Calculated properties

With DFT (PBEsol), we obtain for InAl2PAs2 (space group P3m1) (remark: without LO-TO splitting) a highest phonon wavenumber at q = 0 (without LO–TO splitting) of 413 cm⁻¹.
Calculations on orthorhombic ordered Nb0.5Ta0.5Mo (space group No. 65) with PET-OMAD-S (machine-learned potential) (remark: without LO-TO splitting) yield a highest phonon wavenumber at q = 0 (without LO–TO splitting) of 230 cm⁻¹.
With DFT (PBE), we obtain for hexagonal close-packed Mg (remark: without LO-TO splitting) a highest phonon wavenumber at q = 0 (without LO–TO splitting) of 267 cm⁻¹. In experiments on it, the highest zone-centre phonon is 7.23 THz (hcp, 290 K, Γ3+ mode, from force-constant fit to measured phonon data).
Calculations on cubic GePb (space group No. 216) (on the lattice of SnGe) with DFT (PBE) (remark: without LO-TO splitting) yield a highest phonon wavenumber at q = 0 (without LO–TO splitting) of 198 cm⁻¹.
Calculations on fluorite-type CoSi2 (space group No. 225) (at 15 GPa) with GFN1-xTB (tight binding) (remark: without LO-TO splitting) yield a highest phonon wavenumber at q = 0 (without LO–TO splitting) of 405 cm⁻¹.
With PBE+D3(BJ), we obtain for NaCl-type CaSe (at 2 GPa) (remark: without LO-TO splitting) a highest phonon wavenumber at q = 0 (without LO–TO splitting) of 201 cm⁻¹. In the lab, CaSe (Fm-3m) at ambient pressure shows a highest zone-centre phonon of 168 cm⁻¹ (single crystal, infrared reflection).
Calculations on cubic IK (space group No. 221) with DFT (PBEsol) (remark: without LO-TO splitting) yield a highest phonon wavenumber at q = 0 (without LO–TO splitting) of 75 cm⁻¹. In the lab, IK (Fm-3m) shows a highest zone-centre phonon of 101 cm⁻¹ (film, far-infrared transmission).
With DFT (PBEsol), we obtain for hexagonal Li3P (space group P63/mmc) (remark: without LO-TO splitting) a highest phonon wavenumber at q = 0 (without LO–TO splitting) of 489 cm⁻¹.